Simulation summary

Formula  Symmetry  System  Functional  Volume [Å³ per atom]  lab value
Co1 Ga1 Hf1 Mg1  F-43m, cubic  -  r²SCAN-L  15.7  -
Cu2Au2SnPbO4  C2  -  PBEsol+D3(BJ)+U  14.6  -
Ba1 O6 Pt3  Cmmm, orthorhombic  -  PET-OMAD-S (machine-learned potential)  12.8  -
Au1 Ga2 La1  R-3m, rhombohedral  -  vdW-DF2  24.8  -
Cd4 Mg1 S5  I-4m2, tetragonal  -  PET-OMAD-S (machine-learned potential)  24.3  -
WPt2  Immm  at 12 GPa  LAK  14.9  -
B1 gallium mononitride  -  -  r²SCAN  9.4  GaN (P63mc): volume 11.52 Å³/atom (diffraction)
Ge2 Mo2 Ta1 Zr1  P4mm, tetragonal  -  HSE  16.7  -
Nb1 Rb1 Se4 Tl2  I-42m, tetragonal  -  r²SCANh  32.9  -
stannite-type Ag2ZnGeSe4  -  -  GGA-PBEsol  24.2  -
Bi1 Br4 Sb3 Te4  Cm, monoclinic  -  MACE-MPA-0+D3(BJ) (machine-learned potential)  34.2  -
Ba4Pt  P2/m  -  HSE  55.6  -
Li2 Nb2 S1 Se3  P3m1, trigonal  -  GGA-PBEsol  17.1  -
Ge1 La1 P1 Ru2  I4mm, tetragonal  +2% biaxial strain parallel to (001)  SevenNet-0 (machine-learned potential)  18.7  -
lithium gallium disulfide  P-4m2, tetragonal  -  r²SCAN  19.7  LiGaS2 (Pna21): volume 19.90 Å³/atom (diffraction)
Be2CdPbSe4  I-4  -  DFT-LDA  22.6  -
γ-TiCu  P4/nmm, tetragonal  +1.5% biaxial strain parallel to (110)  r²SCAN+D3(BJ)  14.0  unstrained TiCu (P4/nmm): volume 14.22 Å³/atom (diffraction)
Al1 Cu1 Mo1  Fmmm, orthorhombic  -  BLYP  15.2  -
Pd1 Rh1 Sc2  P4/mmm, tetragonal  -  r²SCAN+rVV10  17.1  -
rock-salt calcia  -  -  rVV10  14.1  volume 13.91 Å³/atom (diffraction)
rhombohedral vanadium trioxide  -  -  PET-OMat-S (machine-learned potential)  10.7  volume 9.91 Å³/atom (diffraction)
Mo2 W1  P-1, triclinic  -  r²SCAN  15.7  -
Ga1 In1 P2  Cmmm, orthorhombic  under 6 GPa  PBEsol+D3  22.1  -
Ti3 W4  R3m, rhombohedral  -  r²SCAN  16.0  -
Al1 C1 Nb2  R-3m, rhombohedral  +1.5% biaxial strain parallel to (0001)  r²SCAN+D3(BJ)  14.9  -
WRu2Cu  Fm-3m  -  r²SCAN  13.7  -
Al3 As4 Ga1  P-43m, cubic  -  PET-OMat-S+D3(BJ) (machine-learned potential)  22.8  -
dipalladium silicide  Fm-3m, cubic  -  rev-vdW-DF2  15.6  Pd2Si (P-62m): volume 13.94 Å³/atom (diffraction)
In3GaAl2Sb6  Pmm2  -  GGA-PBEsol  31.7  -
Sn3PbSSe2Te  Pmm2  -  PET-OMat-S (machine-learned potential)  29.3  -
Mg1 S2 Se1 Sn2  I4/mmm, tetragonal  -  PET-OMAD-S (machine-learned potential)  22.8  -
C3 Hf2 N1 V2  Pmmm, orthorhombic  -  GGA-PBEsol  10.6  -